Task: estimate the PET-OMat-S (machine-learned potential) result for FeGeN2 (P63/mmc).
Answer: V/N 10 Å^3/atom

Task: estimate the DFT-HSE06 result for Cs₂AuScH₆ (Cm).
Answer: V/N 23 Å^3/atom

Q: What does DFT-PBEsol give for Ba2PbF6 (Immm) (+0.8% biaxial strain in the (010) plane)?
A: The V/N is 19 Å^3/atom.

When Y2C (R-3m) is measured, the volume is 22.71 Å³/atom (diffraction).
Task: estimate the DFT-r2SCAN result for Y₂C (P6₃/mmc).
Answer: V/N 23 Å^3/atom

As measured, AgTlTe (Pnma) has a volume of 27.44 Å³/atom (diffraction).
Task: estimate the DFT-PBEsol result for AgTlTe (Pnma).
Answer: V/N 27 Å^3/atom

Q: What does optB86b-vdW give for Ti₃Ni₃GeSi₂ (P6̄2m)?
A: The V/N is 13 Å^3/atom.

Q: What does r²SCAN+SOC give for BaSrPdSi (R3m)?
A: The V/N is 36 Å^3/atom.

Q: What does DFT-PBEsol give for Ti2AlN (P63/mmc)?
A: The V/N is 13 Å^3/atom.